In experiments on PdBi2 (I4/mmm), the volume is 24.46 Å³/atom (diffraction). We ran r2SCAN+rVV10 on tetragonal PdBi2 and found that its average volume per atom is 24.6 A^3/atom.
When AcRu2B2 (space group Fddd) is calculated with DFT-PBE, the average volume per atom is 15.8 A^3/atom.
When NdNiSb2 (space group P4/nmm, No. 129) is calculated with DFT (r2SCAN), the average volume per atom is 23.6 A^3/atom.
When marcasite-type FeP2 (space group Pnnm, No. 58) is calculated with DFT (r2SCAN), the average volume per atom is 12.6 A^3/atom.
We ran DFT (r2SCAN) on CsFeF4 (space group P4/mmm) and found that its average volume per atom is 16.8 A^3/atom.
We ran DFT (r2SCAN) on K2MgCl4 (space group I4/mmm) and found that its average volume per atom is 27.2 A^3/atom.
We ran DFT (r2SCAN) on Ba2SiSe4 (space group P21/m, No. 11) and found that its average volume per atom is 30.9 A^3/atom.
We ran DFT (r2SCAN) on Li3AgO2 (space group Iba2, No. 45) and found that its average volume per atom is 10.5 A^3/atom.